| Compound | Space group | Case | Theory | Remark | Result | experiment |
|---|---|---|---|---|---|---|
| hexagonal AlGaIn2S6 | P-6m2 | 3 GPa | DFT-PBEsol | - | hole eff. mass (directional harmonic avg.) 0.807 m_e | - |
| Re2Se3S | - | sheet | DFT-PBEsol | - | computed bandgap 1.38 eV | - |
| tetragonal O8Si3Zr | P-4m2 | - | DFT-PBE | - | computed bandgap 4.66 eV | - |
| rhombohedral CdO3Sn | R32 | +1.6% equibiaxial strain in (11-20) | CHGNet 0.3.0 (machine-learned potential) | - | elastic strain energy 2.586 meV per atom; direction-averaged in-plane stress σ_ip (positive for tension) 1.931 GPa | - |
| trigonal FeO8RbS2 | P-3m1 | - | PBE+U | - | maximum local spin moment 4.370 Bohr magnetons | - |
| rutile-type IrO2 | - | -2.25% equibiaxial strain in (001) | DFT-PBEsol | - | unit-cell edge length a 4.383 Å; unit cell dimension c 3.211 Å; theoretical density 12.07 g/cc; mean nearest-neighbour distance 1.931 Å; shortest Ir–neighbor distance in the first coordination shell 1.931 Å; d_max from Ir to its first coordination shell 1.985 Å | unstrained IrO2 (P42/mnm): a = 4.498 Å (powder, X-ray diffraction); unstrained IrO2 (tetragonal, P42/mnm): density = 11.7 g/cm³ (298 K) |
| BaSrTi2O6 | Cm | +2% biaxial strain in the (001) plane | MACE-MPA-0+D3(BJ) (machine-learned potential) | - | mean atomic volume 12.9 Å^3/atom | - |
| Cu2InAlO4 | P-3m1 | - | DFT-r2SCAN | - | incompressibility 158 GPa | - |
| cubic B4P3Sb | P-43m | +1% equibiaxial strain in (110) | DFT-PBE | - | computed minimum direct band gap 0.834 eV | - |
| MgZn2O3 | Cm | +2% biaxial strain in the (010) plane, other dimensions held | DFT-PBE | - | electron band mass 0.21 m_e | - |
| orthorhombic Cl4N4Ti3Zr | Cmm2 | - | PBE+D3(BJ) | doubtful | electron band mass 0.43 m_e | - |
| cubic FeNi | Pm-3m | - | PW91 | - | electronic DOS in a window of about ±0.2 eV centered on the Fermi energy 1.574 states/eV per atom; Fermi-surface average of v_F 2.740 10⁵ m/s; spin polarisation near the Fermi level -79.63 %; maximum local spin moment 2.831 Bohr magnetons | FeNi (alloy, Fm-3m): ordered moment = 2.6 μB (for Fe, neutron diffuse scattering) |
| monoclinic ordered Sn0.25Si0.75O2 | P2/m | chemically ordered, Pm | DFT-PBEsol | - | mean atomic volume 8.9 Å^3/atom | - |
| trigonal Cd4Hg2S3Se3 | P-3m1 | - | DFT-r2SCAN | - | mean atomic volume 22.0 Å^3/atom | - |
| MgCuO2 | P3m1 | P3m1 order with 25% unlike pairs | PBE+U | - | electronic DOS in a window of about ±0.4 eV centered on the Fermi energy 0.192 states/eV per atom; spin polarisation near the Fermi level -71.43 %; maximum local spin moment 0.794 Bohr magnetons | - |
| wurtzite InSb | P6_3mc | -1% equibiaxial strain in (0001) | DFT-r2SCAN | - | elastic strain energy 2.148 meV per atom; direction-averaged in-plane stress σ_ip (positive for tension) -1.011 GPa | - |
| antiferrodistortive EuO3Ti | - | - | DFT-PBEsol | - | unit-cell edge length a 5.429 Å; unit cell dimension c 7.849 Å; theoretical density 7.116 g/cc; mean nearest-neighbour distance 2.065 Å | a = 5.519, c = 7.816 Å (tetragonal perovskite, 100 K, high-resolution powder x-ray diffraction); EuO3Ti (perovskite type, Pm-3m): density = 6.952 g/cm³ (X-ray cell volume) |
| fluorite-type F2Hg | - | 5 GPa | DFT (LDA) | - | computed minimum direct band gap 1.032 eV | - |
| rhombohedral B2O6ScY | R-3 | +1% equibiaxial strain in (0001) | PET-OMat-S (machine-learned potential) | - | mean atomic volume 11.3 Å^3/atom | - |
| hexagonal C2SiW | P6_3mc | -1% equibiaxial strain in (0001) | DFT-PBEsol | - | electronic DOS in a window of about ±0.2 eV centered on the Fermi energy 0.392 states/eV per atom; direction-averaged in-plane stress σ_ip (positive for tension) -5.164 GPa | - |
| cubic ordered Ge2.5Si0.5N4 | F-43m | +1% [001] uniaxial strain | HSE06@PBE | - | computed minimum direct band gap 2.945 eV | - |
| hexagonal TeZn | P6_3mc | - | WC | - | computed bandgap 1.23 eV | TeZn (cubic, F-43m): band gap = 2.25 eV (300 K) |
| Bi2STe2 | - | sheet | HSE03 | - | computed bandgap 1.46 eV | - |
| monoclinic BaClSb | Cc | +1.5% [010] uniaxial strain, lateral dimensions fixed | DFT-PBE | - | mean nearest-neighbour distance 2.991 Å; shortest Ba–neighbor distance in the first coordination shell 3.319 Å; d_max from Ba to its first coordination shell 3.840 Å | - |